Q: What does r2SCAN+D3(BJ) give for trigonal Sr2TeCl2 (#164)?
A: The electron effective mass is 0.53 m_e.

Q: What does r2SCAN meta-GGA give for hexagonal NbAu2 (#191)?
A: The theoretical energy band gap is 0.00 eV.

Task: estimate the PET-MAD-S 1.6 (machine-learned potential) result for Sr2PdLiAs2 (P-6m2) (+0.5% uniaxial strain along [010]).
Answer: volume 23.6 Å3/atom

Task: estimate the SCAN result for YScO3 (Pnma) (+1.5% uniaxial strain along [100]).
Answer: median photon energy hν for optical transitions 8.799 eV

Q: What does HSE06 hybrid DFT give for orthorhombic ordered IrRh2Al1.5Ga1.5 (#47) (ε_[100] = +0.8%, uniaxial)?
A: The volume is 13.4 Å3/atom.

Q: What does rev-vdW-DF2 give for monoclinic BiIn2YTe6 (#8) (in the BiIn2SbTe6 lattice)?
A: The theoretical energy band gap is 0.00 eV.

Task: estimate the PET-OMat-S (machine-learned potential) result for GdHfN2 (R-3m).
Answer: modulus of rigidity (Hill average) 138.3 GPa, VRH Young's modulus 334.1 GPa, elastic stiffness c11 366.9 GPa, elastic stiffness c12 94.68 GPa, elastic stiffness c13 109.5 GPa and elastic stiffness c33 355.3 GPa

Task: estimate the PBEsol+SOC result for tetragonal Co2Ag3Al3 (#123) (at a pressure of 10 GPa).
Answer: magnetic moment 0.09 μB per atom

Task: estimate the DFT (PBEsol) result for orthorhombic Ge2N2O (#36) (ε_[010] = +2%, uniaxial).
Answer: volume 14.0 Å3/atom
Measurements on unstrained Ge2N2O (Cmc21) find a volume of 13.68 Å³/atom (diffraction).

Q: What does DFT (PBEsol) give for rhombohedral Co3Zn4 (#166) (in the Ir3Zn4 lattice) (remark: doubtful: a control may not isolate what it is meant to, or may not be quite as described)?
A: The magnetic moment is 0.43 μB per atom.

Q: What does optB86b-vdW give for tetragonal UAsTe (#129)?
A: The magnetic moment is 0.76 μB per atom.
In experiments on UAsTe (I4/mmm), the saturation moment per atom is 0.43 μB (magnetization).

Q: What does HSE06 hybrid DFT give for monoclinic BaBiBS4 (#12)?
A: The lattice parameter a is 15.28 Å, the lattice parameter b is 6.242 Å, the unit cell dimension c is 7.711 Å, the density ρ is 4.468 g/cc, the avg. NN distance rNN is 2.198 Å and the angle β between the conventional lattice vectors a and c is 101.1 deg.
Measurements on it find a = 14.989, b = 6.246, c = 7.559 Å (single crystal, 293 K, single-crystal diffraction, on the paper's own axes).